First-principles data

Ga1 Rh7 [Fm$\bar{3}$m], under uniaxial strain of +0.8% in the [001] direction; r2SCAN (remark: without LO-TO splitting); highest phonon wavenumber at q = 0 (without LO–TO splitting) 263 cm-1
SrGaN [P4/nmm], -3% uniaxial strain along [100]; HSE06; near-Fermi-level density of states (DOS, window half-width ≈ 0.2 eV) 0.150 states/eV per atom; E$_{strain}$ 5.875 meV/atom; stress along the uniaxial loading direction (positive for tension) -3.414 GPa
Cd5 Se3 Te2 [R3m]; LDA (remark: doubtful: it includes the strain energy of another functional's geometry); formation enthalpy -0.44 eV atom⁻¹
half-Heusler TiNiGe [F-43m]; LDA; bulk modulus B 175 GPa
Cd3 Hg2 Se5 [I$\bar{4}$m2], under uniaxial strain of +2% in the [100] direction; Stillinger-Weber (force field) (remark: without LO-TO splitting); highest phonon wavenumber at q = 0 (without LO–TO splitting) 254 cm-1
Ag1 Au1 Cu1 Sb1 Se4 [P222]; MGGAC; near-Fermi-level density of states (DOS, window half-width ≈ 0.2 eV) 0.671 states/eV per atom
β-CuAlO$_2$; r2SCAN; lowest optical-branch frequency at the BZ center (negative for an imaginary mode) 64.09 cm-1
Al1 Ga3 P2 Sb2 [P3m1], under uniaxial strain of +1% in the [11$\bar{2}$0] direction; SCAN; near-Fermi-level density of states (DOS, window half-width ≈ 0.2 eV) 0.031 states/eV per atom
Ag1 Ga1 Zr4 [I422], under uniaxial strain of -0.8% in the [100] direction; r²SCAN+SOC; near-Fermi-level density of states (DOS, window half-width ≈ 0.2 eV) 1.040 states/eV per atom
Be4 Ti1 Zr1 [Immm], (001) plane strained biaxially by +0.5%; PBEsol; lowest optical-branch frequency at the BZ center (negative for an imaginary mode) 84.81 cm-1
C3 Nb1 Si3 Sn1 [Pm]; PBEsol; formation enthalpy 0.42 eV atom⁻¹
Si1 Zr2 [I4/mcm], (001) plane strained biaxially by -1.6%; PBEsol; mean atomic volume 18.5 Å^3/atom [experimental value: unstrained Si1 Zr2 (I4/mcm): volume 19.29 Å³/atom (diffraction)]